First-principles data

the Hubbard-I limit (on PBEsol, with multiplets scaled to measurement) predicts that Sm2Co2Ga [Immm] has a valence of the f ion in the Hubbard-I limit of 3 and a Hubbard-I charge-transfer energy Δ_CT (filled bands → f shell) of 1.42 eV.